Computed values

When MgS₃Zn₂ (I4̄m2) is calculated with evGW0@r2SCAN, the theoretical smallest direct gap is 4.160 eV. When KLi2SbS4 (I-42m) (+3% shear strain between [110] and [001]) is calculated with HISS, the theoretical smallest direct gap is 3.770 eV. We ran WC on beta-NaFeO2-type magnesium silicon nitride (+1.6% (001) biaxial strain, out-of-plane dimension fixed) and found that its theoretical smallest direct gap is 4.314 eV. In experiments on MgSiN2 (Pna21), the smallest direct gap is 6.35 eV (film, optical transmittance). We ran HSEsol on GeSi7 (P-4m2) and found that its theoretical smallest direct gap is 1.178 eV.